DFT results

delafossite copper indium oxide (space group #166) by PBE → volume per atom 14.3 Å^3/atom; vs experiment: volume 13.60 Å³/atom (diffraction)
LaAgZn (space group P-6m2), +2% uniaxial strain along [11-20] by RPBE → volume per atom 25.0 Å^3/atom
MoW$_{2}$Nb$_{2}$ (space group #139) by PET-OMat-S (machine-learned potential) → volume per atom 16.9 Å^3/atom
ordered Zr$_{0.5}$Ti$_{0.5}$Se$_{2}$ (space group #10) by r2SCAN+D3(BJ) → volume per atom 23.7 Å^3/atom; vs experiment: volume 23.13 Å³/atom (diffraction)
Ga$_{6}$Se$_{5}$S (space group #8) by rev-vdW-DF2 → volume per atom 24.4 Å^3/atom
ordered Ga$_{1.5}$In$_{0.5}$O$_{3}$ (space group #8) by PBEsol → volume per atom 11.5 Å^3/atom
Pb3Zr2O7 (space group I4/mmm) by PBEsol → volume per atom 14.9 Å^3/atom
NiCu2 (space group Fm-3m) by PET-OMat-S (machine-learned potential) → volume per atom 13.6 Å^3/atom